Computed values

- Al$_2$Fe$_7$Ga$_2$ (No. 187): MACE-MPA-0 (machine-learned potential) ΔH$_f$ -0.07 eV atom⁻¹
- RuSe2 (Pnnm), on the lattice of FeSe2: PBEsol bulk modulus K 261 GPa
- elpasolite Cl$_6$Cs$_2$LaLi (No. 225), external pressure of 3 GPa: PET-OMat-S (machine-learned potential) (remark: without LO-TO splitting) highest Γ-point phonon frequency 299 cm⁻¹
- CuO, 2D sheet: PBE DOS within ~0.4 eV of E$_F$ 0.469 states/eV per atom
- Nb$_2$Re$_2$Se$_7$Te (No. 6), under biaxial strain of -3% in the (001) plane: optB88-vdW DOS within ~0.4 eV of E$_F$ 0.515 states/eV per atom
- Sc5In2N7 (Immm), Immm order with 29% unlike pairs: r²SCAN (remark: doubtful: it includes the strain energy of another functional's geometry) total energy minus that of the Immm configuration in which 48% of pairs are unlike -10.12 meV atom⁻¹
- MnFe3 (P4/mmm): PBEsol volume per atom 10.7 Å³ per atom
- ordered GeS$_{0.5}$Se$_{0.5}$ (No. 11), uniaxial [010] strain of -0.75%: HSE06@PBE calculated E$_{gap}$ 1.39 eV; vs experiment: unstrained GeS0.5Se0.5 (alloy, Pnma): band gap = 1.38 eV (polarised absorption and photoreflectance)
- SrZrGaSb (Amm2), +1% uniaxial strain along [100]: SevenNet-0 (machine-learned potential) (remark: doubtful: it relaxed to a cell whose proportions differ from the given one's by over 8%) strain-induced change in total energy 0.349 meV atom⁻¹, σ$_{uniaxial}$ (tensile > 0) 0.394 GPa
- Cd$_5$SSe$_5$Zn (No. 8): LAK reciprocal of the direction-averaged inverse hole effective mass 0.346 m_0
- Al$_2$GaN$_4$Sc (No. 8): PBE reciprocal of the direction-averaged inverse hole effective mass 1.673 m_0
- rock-salt LaS (No. 225): PBE DOS within ~0.2 eV of E$_F$ 0.588 states/eV per atom, average v$_F$ 6.770 10⁵ m/s, Hill shear modulus 40.54 GPa, Young's modulus (Voigt–Reuss–Hill average) 104.2 GPa, C$_{11}$ 193.9 GPa, C$_{12}$ 24.54 GPa